With DFT-r2SCAN, we obtain for Ca3Ni6RuB2 (Cm) a shear modulus G of 53 GPa and a Young's modulus of elasticity of 139 GPa. Calculations on SrNi5P2 (Immm) with DFT-r2SCAN yield a shear modulus G of 62 GPa and a Young's modulus of elasticity of 159 GPa. Calculations on As4Se5 (P21) with DFT-r2SCAN yield a shear modulus G of 3 GPa and a Young's modulus of elasticity of 8 GPa. Calculations on Pd2Cu5Ga (P4/mmm) with DFT-r2SCAN yield a shear modulus G of 65 GPa and a Young's modulus of elasticity of 172 GPa. With DFT-r2SCAN, we obtain for YZr2Bi (Cmcm) a shear modulus G of 40 GPa and a Young's modulus of elasticity of 102 GPa. With DFT-r2SCAN, we obtain for CaCu2Si (P63/mmc) a shear modulus G of 43.9 GPa and a Young's modulus of elasticity of 110 GPa. Calculations on ScPtP (Pnma) with DFT-r2SCAN yield a shear modulus G of 69 GPa and a Young's modulus of elasticity of 179 GPa. With DFT-r2SCAN, we obtain for Co2CuGe2 (Pmma) a shear modulus G of 92 GPa and a Young's modulus of elasticity of 235 GPa. Calculations on Ta3S4 (P63/m) with DFT-r2SCAN yield a shear modulus G of 57 GPa and a Young's modulus of elasticity of 143 GPa. With r2SCAN+rVV10, we obtain for La3ZnSn2 (Cmcm) a shear modulus G of 33 GPa and a Young's modulus of elasticity of 82 GPa. With DFT-r2SCAN, we obtain for CaZnO2 (Pnma) a shear modulus G of 64 GPa and a Young's modulus of elasticity of 160 GPa. With DFT-r2SCAN, we obtain for LiNb2O5 (Cmcm) a shear modulus G of 50 GPa and a Young's modulus of elasticity of 134 GPa. Calculations on Ca2In5Bi (Pbam) with DFT-r2SCAN yield a shear modulus G of 16 GPa and a Young's modulus of elasticity of 42 GPa. With DFT-r2SCAN, we obtain for HfZrTi2As2 (I4mm) a shear modulus G of 78 GPa and a Young's modulus of elasticity of 198 GPa. Calculations on monoclinic Ga2S3 (Cc) with r2SCAN+rVV10 yield a shear modulus G of 28 GPa and a Young's modulus of elasticity of 69 GPa. Calculations on CsNdCdTe3 (Cmcm) with DFT-r2SCAN yield a shear modulus G of 10.6 GPa and a Young's modulus of elasticity of 26.6 GPa. With r2SCAN+U, we obtain for FeAs2O6 (P-31m) a shear modulus G of 76 GPa and a Young's modulus of elasticity of 196 GPa. Calculations on BiSbTe3 (P2/m) with r2SCAN+rVV10 yield a shear modulus G of 19 GPa and a Young's modulus of elasticity of 47 GPa. With DFT-r2SCAN, we obtain for CdIn2GeN4 (I-42m) a shear modulus G of 63 GPa and a Young's modulus of elasticity of 166 GPa. With DFT-PBEsol, we obtain for HfTi4Bi4 (I4/m) a shear modulus G of 29 GPa and a Young's modulus of elasticity of 77 GPa. With r2SCAN+rVV10, we obtain for Cs2Re2S5 (R-3c) a shear modulus G of 15 GPa and a Young's modulus of elasticity of 37 GPa. With DFT-r2SCAN, we obtain for CdInPSe (R3m) a shear modulus G of 24 GPa and a Young's modulus of elasticity of 64 GPa. With DFT-r2SCAN, we obtain for Sc11Os4 (Fm-3m) a shear modulus G of 31 GPa and a Young's modulus of elasticity of 84 GPa. Calculations on TaFe4Ir (F-43m) with DFT-r2SCAN yield a shear modulus G of 94 GPa and a Young's modulus of elasticity of 244 GPa. Calculations on NbRuB (Pmma) with DFT-r2SCAN yield a shear modulus G of 146 GPa and a Young's modulus of elasticity of 375 GPa. With DFT-r2SCAN, we obtain for Bi12WO20 (I23) a shear modulus G of 24 GPa and a Young's modulus of elasticity of 62 GPa. Calculations on SnO2 (Fd-3m) with DFT-r2SCAN yield a shear modulus G of 15.5 GPa and a Young's modulus of elasticity of 44 GPa. In the lab, SnO2 (P42/mnm) shows a shear modulus of 98 GPa (polycrystal, ultrasonic) and a Young's modulus of 262 GPa (single crystal, Voigt-Reuss-Hill average of ultrasonic elastic constants). With DFT-r2SCAN, we obtain for Fe2Co2Ge (R-3m) a shear modulus G of 103 GPa and a Young's modulus of elasticity of 263 GPa. With DFT-r2SCAN, we obtain for Zn2GeS4 (I-42m) a shear modulus G of 28 GPa and a Young's modulus of elasticity of 69 GPa. Calculations on LaBO3 (Pnma) with DFT-r2SCAN yield a shear modulus G of 52 GPa and a Young's modulus of elasticity of 135 GPa. With r2SCAN+rVV10, we obtain for melilite-type Sr2ZnGe2OS6 a shear modulus G of 26 GPa and a Young's modulus of elasticity of 67 GPa. With DFT-r2SCAN, we obtain for Sc2SbTe (P63/mmc) a shear modulus G of 41 GPa and a Young's modulus of elasticity of 104 GPa.